HSE gives Mg₂HfTiO₆ [R3] (uniaxial strain ∥ [0001]: +1.5%) a computed lowest direct band-gap energy E_dir of 5.487 eV.
r²SCAN gives BaSrHgAs₂ [Cmc2₁] (in the BaSrHgP₂ lattice) a computed lowest direct band-gap energy E_dir of 0.501 eV.
HSE gives LuAlTa₂O₈ [Imm2] a computed lowest direct band-gap energy E_dir of 4.434 eV.
HSE03 gives ordered Ga₀.₂₅In₀.₇₅As [Pmn2₁] a computed lowest direct band-gap energy E_dir of 0.405 eV. Experimentally, Ga0.25In0.75As (alloy, F-43m) has a band gap of 0.57 eV (12 K, band-to-band photoluminescence peak).